DFT results

Within r2SCAN+U, Li4Co3CrO8 (space group P3m1) is found to have a cell volume per atom of 8.2 Å^3/atom.
ordered Zr0.5Ti0.5Co2 (space group #166) was studied in PBE, where its cell volume per atom equals 12.9 Å^3/atom.
LaRh2Be2 (space group #139) (spin polarization neglected) was studied in r2SCAN, where its cell volume per atom equals 16.3 Å^3/atom.
Ba3GeWO8 (space group #160) was studied in r2SCAN, where its cell volume per atom equals 16.5 Å^3/atom.
In experiments on ZnWO4 (P2/c), the volume is 11.03 Å³/atom (diffraction). Within PBE, ZnWO4 (space group #216) is found to have a cell volume per atom of 26.5 Å^3/atom.
Zn2GaPN4 (space group #121) was studied in r2SCANh, where its cell volume per atom equals 10.5 Å^3/atom.
Pd2CuSi (space group #63) was studied in r2SCAN, where its cell volume per atom equals 13.5 Å^3/atom.
Within LAK, MgZn2P2 (space group #164) is found to have a cell volume per atom of 17.7 Å^3/atom.
Within r2SCAN, Sr4Zn2Sn3N8 (space group P-3m1) is found to have a cell volume per atom of 14.1 Å^3/atom.
LaAu2Ge2 (space group #139) was studied in r2SCAN, where its cell volume per atom equals 20.9 Å^3/atom.
Tl4MoO5 (space group #146) was studied in r2SCAN, where its cell volume per atom equals 26.0 Å^3/atom.
In experiments on BaFe2O4 (Cmc21), the volume is 15.47 Å³/atom (diffraction). Within r2SCAN+U+rVV10, BaFe2O4 (space group Ama2) is found to have a cell volume per atom of 16.0 Å^3/atom.
Ag2HfCl6 (space group #163) was studied in r2SCAN+rVV10, where its cell volume per atom equals 24.3 Å^3/atom.
Re3SiAs6 (space group R-3m) was studied in r2SCAN+rVV10, where its cell volume per atom equals 16.5 Å^3/atom.
LiCuS (space group #70) was studied in r2SCAN, where its cell volume per atom equals 16.7 Å^3/atom.
In experiments on CaHgPb (P63/mmc), the volume is 25.62 Å³/atom (diffraction). CaHgPb (space group #186) was studied in r2SCAN, where its cell volume per atom equals 27.9 Å^3/atom.
Within r2SCAN, Mn4PbBi3 (space group #194) is found to have a cell volume per atom of 24.0 Å^3/atom.
W2InC (space group #194) was studied in r2SCAN, where its cell volume per atom equals 14.6 Å^3/atom.
Ni4O5 (space group C2/m) was studied in r2SCAN, where its cell volume per atom equals 9.6 Å^3/atom.
Within HSE06, Lu2O2Se (space group #164) is found to have a cell volume per atom of 16.3 Å^3/atom.
Measurements on NaCaVO4 (Cmcm) find a volume of 13.80 Å³/atom (diffraction). Within r2SCAN, NaCaVO4 (space group #63) is found to have a cell volume per atom of 13.8 Å^3/atom.
Within r2SCAN, Zr2NiRh5B2 (space group #139) is found to have a cell volume per atom of 13.6 Å^3/atom.
Within rev-vdW-DF2, LiBaN (space group #166) is found to have a cell volume per atom of 20.7 Å^3/atom.
Within PBE, BaPdSe2 (space group I-42d) is found to have a cell volume per atom of 26.4 Å^3/atom.
Within r2SCAN+rVV10, KBeGaAs2 (space group #119) is found to have a cell volume per atom of 21.6 Å^3/atom.
ZnMnF6 (space group #148) was studied in r2SCAN+U, where its cell volume per atom equals 11.7 Å^3/atom.
Within r2SCAN+U+rVV10, Rb2MnCl5 (space group #123) is found to have a cell volume per atom of 29.5 Å^3/atom.
Sr4ZrN4 (space group #63) (spin polarization neglected) was studied in PBE, where its cell volume per atom equals 20.1 Å^3/atom.
CsH3F4 (space group #161) was studied in r2SCAN, where its cell volume per atom equals 14.8 Å^3/atom.
Within r2SCAN+rVV10, LiSiO (space group #164) is found to have a cell volume per atom of 12.7 Å^3/atom.
LaTi2O4 (space group Cmcm) was studied in r2SCAN, where its cell volume per atom equals 11.7 Å^3/atom.
Sr2Bi2Sn3I10 (space group #160) was studied in r2SCAN+rVV10, where its cell volume per atom equals 41.6 Å^3/atom.